DFT results

GaBPAs (space group R3m), +2.4% biaxial strain in the (0001) plane
functional: HSE06 hybrid DFT
mean atomic volume: 17.6 Å³/atom

Ga3AlBAs5 (space group R3m)
functional: r²SCANh
mean atomic volume: 20.9 Å³/atom

CuCrO4 (copper(II) chromate) (space group Cmcm), uniaxial strain ε = +1.6% along [100]
functional: GGA-PBEsol
remark: doubtful: this method may have relaxed the cell to another structure than the given one
mean atomic volume: 11.6 Å³/atom

ε-dititanium nitride
functional: SCAN
mean atomic volume: 12.3 Å³/atom
experimental value: volume = 12.37 Å³/atom (diffraction)

LiZn2GaO4 (space group I-42m)
functional: OFR2
mean atomic volume: 11.3 Å³/atom

β-acetonitrile (C2H3N), 2 GPa
functional: PBEsol+D3(BJ)
mean atomic volume: 8.0 Å³/atom
experimental value: C2H3N (Cmc21) at ambient pressure: volume = 10.74 Å³/atom (206 K, diffraction)

CdPbTe2 (space group P4/mmm)
functional: SG4
mean atomic volume: 29.9 Å³/atom

Y4RuNi3 (space group I4/mmm), I4/mmm chemical order, 42% hetero-pairs
functional: SevenNet-l3i5 (machine-learned potential)
mean atomic volume: 19.8 Å³/atom

Mg2ZrTaN4 (space group Imma), Imma chemical order, 62% hetero-pairs
functional: r2SCAN meta-GGA
mean atomic volume: 10.7 Å³/atom

Zr3NbAl2C2 (space group P3m1), +1% biaxial strain in the (0001) plane
functional: WC
mean atomic volume: 16.6 Å³/atom

C3H5N9 (space group P-1), biaxially strained by -1.5% in the (001) plane
functional: HSE06+D3
mean atomic volume: 9.7 Å³/atom
experimental value: unstrained C3H5N9 (P-1): volume = 9.92 Å³/atom (150 K, diffraction)

Ta5Mn3 (space group P4/mmm)
functional: GGA-PBEsol
mean atomic volume: 14.9 Å³/atom

Nb2MoCu (space group P4/mmm)
functional: GGA-PBEsol
mean atomic volume: 15.5 Å³/atom

V4MnRu (space group P4/mmm)
functional: GGA-PBEsol
mean atomic volume: 12.4 Å³/atom

CdO (space group Fm-3m), +1.6% biaxial strain in the (001) plane
functional: r2SCAN meta-GGA
mean atomic volume: 13.4 Å³/atom
experimental value: unstrained CdO (Fm-3m): volume = 12.95 Å³/atom (diffraction)

CuGeF4 (space group C2/c)
functional: GGA-PBEsol
mean atomic volume: 13.1 Å³/atom

YCo5 (space group P6/mmm)
functional: GGA-PBEsol
mean atomic volume: 13.1 Å³/atom
experimental value: volume = 14.02 Å³/atom (diffraction)

CuCoP2O7 (space group C2), at 16 GPa
functional: SevenNet-0 (machine-learned potential)
mean atomic volume: 9.7 Å³/atom
experimental value: CuCoP2O7 (P1) at ambient pressure: volume = 10.79 Å³/atom (293 K, diffraction)

La6IrO12 (space group R-3), biaxially strained by +3% in the (0001) plane
functional: r2SCAN meta-GGA
mean atomic volume: 16.6 Å³/atom

C2N4O4Te3 (space group C2/c), +2.4% uniaxial strain along [010]
functional: rVV10
mean atomic volume: 17.6 Å³/atom

Ti2Co (space group I4/mmm), -1.2% uniaxial strain along [110]
functional: r2SCAN meta-GGA
mean atomic volume: 14.4 Å³/atom
experimental value: unstrained Ti2Co (Fd-3m): volume = 12.70 Å³/atom (diffraction)

Cu4SnPbS4Se2 (space group Cm)
functional: GGA-PBEsol
mean atomic volume: 21.0 Å³/atom

Hf2SnS5Te (space group P3m1)
functional: r²SCAN+D3(BJ)
mean atomic volume: 23.7 Å³/atom

WSb2 (space group I4/mcm)
functional: r2SCAN meta-GGA
mean atomic volume: 21.0 Å³/atom